| compound | space group | system | theory | remark | result | experiment |
|---|---|---|---|---|---|---|
| Ba2Bi2O5 | No. 14 | biaxial ε_∥ = +1.2%, (001) plane | BLYP | - | hole effective mass (harmonic mean over directions) 1.531 mₑ | - |
| SnSi3 | No. 115 | [110] axis strained uniaxially by +2.25% | DFT-PBE | - | minimum optical phonon frequency ω_min at the Γ point (imaginary modes negative) 98.13 cm⁻¹ | - |
| Cd2SeS | P-4m2 | - | CHGNet 0.3.0+D3(BJ) (machine-learned potential) | without LO-TO splitting | highest optical phonon frequency at Γ 223 cm⁻¹ | - |
| Al2PAs | P-4m2 | - | HSE06@PBE | - | calculated bandgap 1.93 eV | - |
| Ti6GaBSb | P-6 | +1% uniaxial strain along [0001] | DFT-PBE | - | cell parameter a 6.984 Å; c lattice constant 3.440 Å; volumetric mass density 5.594 g/cm3; mean nearest-neighbour (NN) spacing 2.547 Å; shortest Ga–X distance (X in the first shell) 2.740 Å; d_max from Ga to its first coordination shell 2.745 Å | - |
| Zr2Si3C3Sn2 | No. 160 | fixed Pb2Si3C3Sn2 cell | rev-vdW-DF2 | - | electronic density of states near the Fermi level (within about 0.2 eV) 0.561 states/eV per atom | - |
| AlVC2 | P3m1 | +2% uniaxial strain along [0001] | DFT-PBEsol | doubtful: the average over energy may be far from the value at the Fermi level itself, and can even change the other way | electronic density of states near the Fermi level (within about 0.4 eV) 0.353 states/eV per atom; degree of spin polarisation around E_F 7.32 % | - |
| MgCu5O6 | No. 156 | - | DFT-PBE | - | V/N 11.7 Å³/atom | - |
| A15 V3Sn | No. 223 | biaxial ε_∥ = +0.5%, (001) plane | PET-OMat-S (machine-learned potential) | - | V/N 15.3 Å³/atom | unstrained V3Sn (Pm-3n): volume 15.44 Å³/atom (diffraction) |
| cubic ScN | - | - | PW91 | without LO-TO splitting | highest optical phonon frequency at Γ 290 cm⁻¹ | ScN (Fm-3m): highest zone-centre phonon 340.7 cm⁻¹ (film, spectroscopic ellipsometry) |
| Sc2MnAlO6 | No. 123 | - | PET-OMat-S (machine-learned potential) | - | minimum optical phonon frequency ω_min at the Γ point (imaginary modes negative) -262.5 cm⁻¹ | - |
| Sr2ScVO5 | Ima2 | - | PBE+U | - | net spin moment 0.22 μB/atom | - |
| Ca2BiNbO6 | No. 38 | fixed Sr2BiNbO6 cell | DFT-PBEsol | - | Debye temperature from elastic constants 239.8 K | - |
| V4Ni4SnSi3 | P-43m | - | DFT (LDA) | - | electronic density of states near the Fermi level (within about 0.4 eV) 0.998 states/eV per atom; degree of spin polarisation around E_F 61.49 %; maximum local spin moment 0.960 μB | - |
| PtS2 | No. 194 | - | PBE+D3(BJ) | - | V/N 17.6 Å³/atom | PtS2 (P-3m1): volume 18.26 Å³/atom (diffraction) |
| CoAgCu2 | No. 25 | - | EAM (force field) | - | V/N 13.3 Å³/atom | - |
| SnSi7C8 | No. 156 | - | MACE-MPA-0 (machine-learned potential) | - | isotropic shear modulus μ (Hill approximation) 138.7 GPa; VRH-averaged elastic modulus E 339.1 GPa; elastic stiffness constant C11 410.6 GPa; elastic stiffness constant C12 121.5 GPa; elastic stiffness constant C13 72.98 GPa; elastic stiffness constant C33 476.6 GPa | - |
| La2NiSiS6 | P4/mmm | - | DFT-r2SCAN | - | electronic density of states near the Fermi level (within about 0.2 eV) 0.247 states/eV per atom | - |
| hexagonal FeSe | No. 194 | - | DFT-PBE | - | cell parameter a 3.827 Å; c lattice constant 5.019 Å; volumetric mass density 7.032 g/cm3; mean nearest-neighbour (NN) spacing 2.525 Å; shortest Fe–X distance (X in the first shell) 2.510 Å; d_max from Fe to its first coordination shell 2.541 Å | a = 3.617, c = 5.88 Å (NiAs type), density 6.7 g/cm³ (hexagonal, 298 K) |
| WMoS4 | No. 187 | [1-100] axis strained uniaxially by +1% | PET-MAD-S 1.6+D3(BJ) (machine-learned potential) | - | V/N 18.0 Å³/atom | - |
| TiW | Cmmm | -3% biaxial strain in the (001) plane | DFT-PBEsol | - | cell parameter a 3.044 Å; b-axis lattice constant 4.372 Å; c lattice constant 4.568 Å; volumetric mass density 12.66 g/cm3; mean nearest-neighbour (NN) spacing 2.664 Å; shortest W–X distance (X in the first shell) 2.664 Å | - |
| Hg2GaAlO4 | No. 10 | at 7.5 gigapascals | DFT-PBE | - | V/N 12.5 Å³/atom | - |
| SrTi2B2O7 | No. 155 | - | DFT-PBE | - | maximum local spin moment 0.789 μB | - |
| Hg | No. 191 | - | DFT-PBE | - | volumetric mass density 11.04 g/cm3 | Hg (rhombohedral, R-3m): density 14.2 g/cm³ (220 K) |
| kappa-AlCo3C | - | - | DFT-PBE | - | V/N 10.3 Å³/atom | - |
| Ca3HfTi2O9 | No. 164 | - | DFT-PBEsol | - | V/N 12.1 Å³/atom | - |
| Ba2PbSnO6 | No. 123 | - | DFT-r2SCAN | doubtful: it includes the strain energy of another functional's geometry | heat of formation -2.18 eV/atom | - |
| TiSiO4 | Cmmm | -0.8% biaxial strain in the (001) plane | DFT-PBE | - | strain-induced change in total energy 1.764 meV/atom; mean in-plane stress σ_∥ (positive = tensile) -3.415 GPa | - |
| Sc2InAl3Cd3O12 | No. 8 | fixed Sc2InAl3Mg3O12 cell | DFT-r2SCAN | - | mean nearest-neighbour (NN) spacing 1.897 Å; mean bond length between the Cd site and its 4 nearest neighbours 2.081 Å | - |
| CuPt-ordered InGaAs2 | No. 160 | - | MACE-MPA-0 (machine-learned potential) | - | isotropic shear modulus μ (Hill approximation) 22.91 GPa; VRH-averaged elastic modulus E 60.10 GPa; elastic stiffness constant C11 89.17 GPa; elastic stiffness constant C12 36.63 GPa; elastic stiffness constant C13 30.63 GPa; elastic stiffness constant C33 105.2 GPa | - |
| BaPbHf2O6 | P4/mmm | - | HSE06@PBE | doubtful: the step to a band edge, which was taken from another method's bands, may not hold here | calculated bandgap 4.89 eV | - |
| MoSSe | - | two-dimensional structure | MACE-MPA-0 (machine-learned potential) | - | average in-plane Young's modulus Y_2D 130.8 N/m | - |